Calculated properties

crystal & symmetry & system & theory & remark & result & experiment \\
\hline
K2Hf3O6(O2) & P21/m & - & r2SCAN0, of the electrons alone, at long wavelengths & - & n_max − n_min 0.104; refractive index (RI) 1.751 & - \\
Li5Sr2Mg2O2F9 & P2_1/m & - & r2SCAN & - & mean atomic volume 11.0 Å3/atom & - \\
MgHgO2 & R-3m & - & r2SCAN with independent particles and HSE06's gap, where absorption reaches 1 per μm & by direct transitions alone, 0.72 eV above the indirect gap & threshold energy hν for an absorption coefficient of 1 per micron 3.86 eV & - \\
Bi2GaAsTe6 & R3 & - & r2SCAN+rVV10 & - & theoretical band gap 0.71 eV & - \\
Mg2AsI3Br4 & P-3 & - & r2SCAN with independent particles and HSE06's gap, at 589 nm & - & Δn at 589 nm (for hν < direct E_g) 0.170; index of refraction at λ = 589 nm (if hν is below the direct bandgap) 2.04 & - \\
La4BiO4I & Cmmm & - & r2SCAN & - & theoretical band gap 1.79 eV & - \\
GeSb2Te & R3m & - & r2SCAN+rVV10 & - & formation energy from the elements -0.01 eV per atom & - \\
Mn3CoB4 & Imm2 & - & r2SCAN & - & formation energy from the elements -0.39 eV per atom & - \\
WMoN4 & P-6m2 & temperature: 300 & r2SCAN & - & c-axis lattice thermal conductivity at room temperature from the Boltzmann transport equation with r2SCAN 96.63 W m⁻¹ K⁻¹; lattice thermal conductivity enhancement on isotopic purification at room temperature (r2SCAN) 31.5 % & - \\
AgCuAl2Se4 & I-42m & - & r2SCAN & - & lattice contribution to the thermal conductivity at room temperature, maximized over direction (Boltzmann equation, r2SCAN functional) 2.57 W m⁻¹ K⁻¹; lattice contribution to the thermal conductivity at room temperature (directional average, single isotope per element, r2SCAN + BTE) 2.28 W m⁻¹ K⁻¹; four-phonon scattering rate of heat-carrying phonons normalized to their total rate at room temperature (Boltzmann equation, r2SCAN functional) 23.0 %; Λ_50 at room temperature (phonon BTE, r2SCAN) 23.7 nm; r2SCAN phonon thermal conductivity in the a direction at room temperature from Boltzmann transport theory 2.57 W m⁻¹ K⁻¹; r2SCAN lattice thermal conductivity κ_L in the b direction at room temperature from the phonon Boltzmann equation 2.57 W m⁻¹ K⁻¹ & - \\
MgHg2CdTe4 & I-42m & - & r2SCAN+rVV10 & - & lattice contribution to the thermal conductivity at room temperature, maximized over direction (Boltzmann equation, r2SCAN functional) 0.74 W m⁻¹ K⁻¹ & - \\
Ba2NiO3 & Immm & - & r2SCAN+U & - & net magnetic moment μ 0.00 μ_B/atom & - \\
KAl3SnP4 & R3m & - & r2SCAN+rVV10 & - & net magnetic moment μ 0.00 μ_B/atom & - \\
CsScBr4 & P2_1/c & temperature: 300 & r2SCAN & - & c-axis lattice thermal conductivity at room temperature from the Boltzmann transport equation with r2SCAN 0.17 W m⁻¹ K⁻¹ & - \\
SnO2 & I-43m & - & HSE06 & - & theoretical minimum direct band gap 4.21 eV; theoretical E_g (with SOC) 4.18 eV & SnO2 (P42/mnm): band gap = 3.6 eV (n-type); SnO2 (rutile, P42/mnm): band gap = 3.8 eV (powder, UV-vis-NIR diffuse reflectance) \\
K3As4OBr2Cl4F7 & P1 & - & HSE06 & - & mean atomic volume 25.9 Å3/atom & - \\